Simulation summary

ordered W0.5Mo0.5SSe in R3m / SG4 / theoretical E_g^dir: 1.407 eV [experiment: W0.5Mo0.5SSe (alloy, P63/mmc): optical gap = 1.74 eV (nanostructure, UV-Vis absorbance)]
beta-MnO2 in P42/mnm, +0.75% biaxial strain in the (001) plane / HSE06 hybrid DFT / theoretical E_g^dir: 1.724 eV / largest atomic spin magnetic moment: 2.533 μ_B / strain energy: 1.540 meV per atom / average in-plane stress (tensile positive): 3.549 GPa [experiment: unstrained MnO2 (P42/mnm): ordered moment = 2.34 μB (for Mn); unstrained MnO2 (pyrolusite, P42/mnm): band gap = 0.25 eV]
Ba2SH2 in I4/mmm / TASK / theoretical E_g^dir: 3.946 eV
BiAlB2O6 in C2, shear strain of +3.38% between the [100] and [010] directions / GGA-PBEsol / theoretical E_g^dir: 4.438 eV